Calculated properties

1. Sb2SeTe2 in C2/m, #12: PET-OMat-S+D3(BJ) (machine-learned potential) (remark: without LO-TO splitting) highest-frequency Γ mode without LO–TO splitting 177 1/cm; vs experimental value: Sb2SeTe2 (rhombohedral tetradymite-type, R-3m): highest zone-centre phonon 168 cm⁻¹ (300 K, polarised micro-Raman)
2. cubic Mg2Sn, under 6 GPa pressure: PBE+D3(BJ) V/N 22.6 Å3/atom; vs experimental value: Mg2Sn (Fm-3m) at ambient pressure: volume 25.80 Å³/atom (diffraction)
3. HfZrNb2O8 in Pmm2, #25, under biaxial strain of +1% in the (001) plane: PBEsol strain energy 3.683 meV atom⁻¹, half-trace of the in-plane stress tensor (compression negative) 5.679 GPa
4. HfSSe in P3m1, #156, uniaxial strain ε = -1.5% along [1-100]: PET-OMAD-S+D3(BJ) (machine-learned potential) frequency of the lowest Γ-point optical mode (negative values denote imaginary frequencies) 114.3 1/cm
5. ZrMoS4 in P-6m2, #187, uniaxial strain ε = +1.5% along [11-20]: PBE+D3(BJ) V/N 19.4 Å3/atom
6. NiSi2 in Fm-3m, -2% uniaxial strain along [110]: PBEsol ρ 4.904 g cm⁻³, mean NN distance 2.323 Å, distance from silicon to the closest atom in its first coordination shell 2.323 Å, longest Si bond length in the first coordination shell 2.336 Å, avg. transverse strain ε_T 0.702 %; vs experimental value: unstrained NiSi2 (C1 (CaF2 type), Fm-3m): density 4.84 g/cm³
7. Pb3Ti2SnO9 in P4/mmm, #123, under 12 GPa pressure: PBEsol m_e* 0.65 m0
8. In2Ga3AlN6 in P3m1: HSE06@PBE theoretical smallest direct gap 1.622 eV
9. InGaS3 in R3c: PBE0 theoretical E_g 1.96 eV; vs experimental value: InGaS3 (P61): band gap 2.73 eV (imaging spectroscopic ellipsometry)
10. InVTe3 in P3m1, #156: PBE+D3(BJ) electronic DOS in a window of about ±0.2 eV centered on the Fermi energy 0.639 states/eV per atom, DOS spin polarization near E_F 93.90 %, maximum local spin moment 1.962 Bohr magnetons
11. InGa2PAs2 in Imm2, #44, under biaxial strain of -1% in the (001) plane: rSCAN m_e* 0.06 m0
12. Li2TaTe2 in P-4m2, #115, cell parameters taken from Li2VTe2: PBE electronic DOS in a window of about ±0.2 eV centered on the Fermi energy 1.245 states/eV per atom
13. AgCu2Al in F-43m, #216: PBE unit cell dimension a 6.093 Å, ρ 7.691 g cm⁻³, mean NN distance 2.638 Å
14. Mn2FeCo in P4mm, #99, +1.5% (110) biaxial strain, out-of-plane dimension fixed: PBE electronic DOS in a window of about ±0.2 eV centered on the Fermi energy 0.894 states/eV per atom, Fermi velocity averaged over the Fermi surface 1.944 10⁵ m/s, DOS spin polarization near E_F 56.05 %, maximum local spin moment 2.732 Bohr magnetons, strain energy 6.249 meV atom⁻¹, half-trace of the in-plane stress tensor (compression negative) 5.978 GPa
15. calcite-type VBO3: AM05 electronic DOS in a window of about ±0.2 eV centered on the Fermi energy 0.417 states/eV per atom, DOS spin polarization near E_F 100 %, maximum local spin moment 1.897 Bohr magnetons
16. Mo2SSe2Te in P3m1, #156, under biaxial strain of +1.5% in the (0001) plane: GW (G₀W₀@LDA) (remark: doubtful) theoretical E_g 0.71 eV
17. Bi4SbO4Br in C2/m: PBE+D3(BJ) electronic DOS in a window of about ±0.2 eV centered on the Fermi energy 0.079 states/eV per atom
18. SiO2 in C2/c, #15, uniaxial strain ε = -4.5% along [010]: PBEsol avg. transverse strain ε_T -1.217 %
19. Pb3HfTi2S9 in Cmmm, #65: r2SCAN (remark: doubtful: the gap is so narrow that the bands may be inverted) m_e* 0.34 m0
20. PbWS4 in I41/a, #88: PBEsol theoretical smallest direct gap 0.895 eV
21. Ga4TeSe3 in P3m1: HSE06@PBE theoretical E_g 1.08 eV
22. ScYN2 in P3m1, #156: revPBE formation energy per atom -1.77 eV per atom
23. Sr2RuGeO6 in I4/m, #87: PBE V/N 12.0 Å3/atom
24. calcite LuBO3 in R-3c, +1% biaxial strain in the (0001) plane: r²SCAN+D3(BJ) hole eff. mass (directional harmonic avg.) 1.345 m0
25. CuMo3 in R-3m, #166: SevenNet-0 (machine-learned potential) formation energy per atom 0.20 eV per atom
26. Re3Ir in I4/mmm, #139: MACE-MPA-0 (machine-learned potential) V/N 14.8 Å3/atom
27. BaSrCr2O6 in P63/mmc, #194: PBE+U formation energy per atom -2.57 eV per atom
28. LuCrO3 in Pnma, #62: PBE0 (remark: not the ground state) maximum local spin moment 2.459 Bohr magnetons; vs experimental value: ordered moment 2.76 μB (orthorhombic perovskite (GdFeO3 type), for Cr, 1.5 K, neutron powder diffraction)
29. Al5GaP6 in P31m, #157: HSE06 theoretical smallest direct gap 2.951 eV
30. AgIn4 in I4/mmm: PBE single-crystal elastic constant C33 48.72 GPa, single-crystal elastic constant C44 4.29 GPa
31. LiYS2 in R-3m: PBE Hill-averaged shear modulus G_H 28.36 GPa, Young's modulus (Voigt–Reuss–Hill average) 71.23 GPa, single-crystal elastic constant C11 112.8 GPa, single-crystal elastic constant C12 31.62 GPa, single-crystal elastic constant C13 21.73 GPa
32. VZrSe4, sheet: PBE unit cell dimension a 3.595 Å, lattice constant b 6.237 Å, mean NN distance 2.575 Å, geometric thickness (center to center of the outermost atoms) 3.246 Å, distance from vanadium to the closest atom in its first coordination shell 2.547 Å, longest V bond length in the first coordination shell 2.568 Å